{"compound": "niobium disilicide", "space_group": "Cmcm, #63", "method": "MS0", "density of states within about 0.2 eV of the Fermi level [states/eV per atom]": 0.379}
{"compound": "Y2Cu2Sn", "space_group": "Cmmm", "method": "DFT-PBEsol", "formation energy [eV per atom]": -0.51}
{"compound": "MgAgCaSi₂", "space_group": "I4̄m2, #119", "method": "HISS", "elastic constant C33 [GPa]": 154.0, "elastic constant C44 [GPa]": 56.95, "Poisson's ratio (Hill average)": 0.211, "longitudinal speed of sound in a polycrystal [km/s]": 5.887, "transverse speed of sound in a polycrystal [km/s]": 3.561, "elastic Debye temperature [K]": 432.3}
{"compound": "rubidium dichloroiodide", "space_group": "P6₃/mmc, #194", "method": "DFT-r2SCAN", "remark": "without LO-TO splitting", "highest zone-center phonon [cm⁻¹]": 278}
{"compound": "BiNa₄K₂As", "space_group": "Pmm2, #25", "method": "DFT-PBEsol", "lowest optical phonon at the zone centre (negative if imaginary) [cm⁻¹]": 39.96}
{"compound": "ZrSi2-type hafnium digermanide", "system": "(001)-plane biaxial strain: +0.75%", "experimental value": "unstrained HfGe2 (Cmcm): volume = 18.03 Å³/atom (diffraction)", "method": "DFT-HSE06", "volume [Å³ per atom]": 18.0}
{"compound": "Ga₅P₄As", "space_group": "I4̄m2, #119", "method": "PET-OMAD-S (machine-learned potential)", "volume [Å³ per atom]": 20.6}
{"compound": "In6As2SeS3", "space_group": "C2", "method": "DFT (LDA)", "density of states within about 0.4 eV of the Fermi level [states/eV per atom]": 0.272}